Simulation summary

β-indium monoselenide by HSE06 → calculated min. direct gap 1.27 eV [measured: band gap 1.34 eV (as the energy of the lowest free exciton, at 17 K, by optical absorption, on a single crystal)]
tetragonal CuMnSc (space group P4$_{1}$22, tetragonal) by r²SCAN → crystal density 5.69 g/cm^3, energy relative to competing phases -30 meV atom⁻¹, cohesive energy 3.94 eV/atom, DOS at the Fermi level 0.47 per eV per atom